We ran vdW-DF3-opt2 on La4Zn3Ga (R-3m) and found that its electronic DOS in a window of about ±0.2 eV centered on the Fermi energy is 1.069 states/eV per atom.

We ran HSE06 hybrid DFT on ZrNiCuAl (F-43m) (+1.5% biaxial strain in the (001) plane, other dimensions held) and found that its minimum optical phonon frequency ω_min at the Γ point (imaginary modes negative) is 108.8 1/cm.

We ran HSE06 hybrid DFT on Mg2CdZnS4 (P-42m) and found that its calculated bandgap energy is 3.46 eV.

When copper monoxide (P42/mmc) is calculated with DFT (PBEsol), the electronic DOS in a window of about ±0.2 eV centered on the Fermi energy is 0.557 states/eV per atom, the mean Fermi velocity ⟨v_F⟩ is 2.974 10⁵ m/s, the orientationally averaged unscreened plasma frequency is 3.689 eV, the intraband plasma energy for polarisation parallel to the basal plane is 3.095 eV, the Drude ħω_p (c-axis component) is 4.655 eV and the (ρλ)_avg over directions is 12.00 10⁻¹⁶ Ω m².

When Ga3Te2 (C2/m) is calculated with HSE06 hybrid DFT, the calculated bandgap energy is 0.00 eV.

When In2At3 (I41/amd) is calculated with DFT-LDA, the enthalpy of formation is -0.41 eV atom⁻¹.

We ran r2SCAN meta-GGA on MgCdZn2S4 (R3m) and found that its length of lattice vector a is 3.938 Å, its c is 38.87 Å, its ρ is 3.777 g/cm^3, its average nearest-neighbor distance is 2.375 Å, its shortest Cd–neighbor distance in the first coordination shell is 2.492 Å and its longest Cd–X distance (X = first-shell neighbor) is 2.536 Å.

When Nb2WTiC4 (P3m1) is calculated with PET-OMat-S (machine-learned potential) (remark: doubtful: the cell is unstable against strain in DFT), the C44 is 47.15 GPa, the Voigt-Reuss-Hill Poisson ratio ν_VRH is 0.335, the longitudinal acoustic velocity (polycrystalline average) is 6.874 km s⁻¹, the transverse wave speed c_T in a polycrystalline solid is 3.421 km s⁻¹ and the Debye temperature from elastic wave velocities is 511.2 K.

We ran optB88-vdW on CsRb4I2Cl3 (Immm) (remark: doubtful: it includes the strain energy of another functional's geometry) and found that its formation energy referenced to the Immm phases of CsRb4I5 and CsRb4Cl5 is 30.48 meV atom⁻¹.

When Ba2Cd4P2SbAs (I4mm) is calculated with LAK, the calculated lowest direct bandgap is 0.750 eV.

We ran r2SCAN+D3(BJ) on CsRbBr2F2 (I4mm) (at 4 GPa) and found that its calculated lowest direct bandgap is 2.869 eV.

When diindium trioxide (Pbcn) (+1.5% uniaxial strain along [010]) is calculated with HSE06 hybrid DFT, the calculated lowest direct bandgap is 2.414 eV. In the lab, unstrained In2O3 (cubic, Ia-3) shows a band gap of 2.8 eV (direct).

When barium triselenide (P-421m) (+3.6% uniaxial strain along [100]) is calculated with DFT (PBEsol), the atomic volume is 27.2 Å³ per atom. In experiments on unstrained BaSe3 (P-421m), the volume is 28.15 Å³/atom (diffraction).

When Cs2Ac2SeS3 (Pm) is calculated with PET-OMat-S (machine-learned potential), the enthalpy of formation is -1.86 eV atom⁻¹.

We ran r2SCAN meta-GGA on MoCo2B4 (Immm) and found that its bulk resistivity at room temperature is 11.2 μΩ·cm.

We ran r2SCAN+SOC on LaAgSi (I41md) and found that its electronic DOS in a window of about ±0.2 eV centered on the Fermi energy is 0.650 states/eV per atom.

We ran PBEsol+SOC on NaFeS3 (R-3) and found that its calculated bandgap energy is 0.00 eV.

When MgInZr8Au2 (I4/mmm) is calculated with HSE06 hybrid DFT, the enthalpy of formation is -0.31 eV atom⁻¹.

We ran DFT (PBEsol) on InGa2PBi2 (P3m1) and found that its atomic volume is 29.5 Å³ per atom.

We ran DFT (PBEsol) on Ba2LuPO6 (Fm-3m) and found that its bulk modulus is 170 GPa.

We ran DFT (PBEsol) on TiAuIn (F-43m) (+1% biaxial strain in the (001) plane) and found that its calculated lowest direct bandgap is 0.668 eV.

When Zr3S4Te2 (P-3m1) (at 6 GPa) is calculated with v2-sregTM, the electronic DOS in a window of about ±0.2 eV centered on the Fermi energy is 0.256 states/eV per atom.

When ZnGePAs (R3m) is calculated with DFT-LDA, the enthalpy of formation is -0.14 eV atom⁻¹.

When H5NCl2 (Imm2) is calculated with HSE06+D3 (remark: without LO-TO splitting), the top zone-centre optical mode is 3344 1/cm.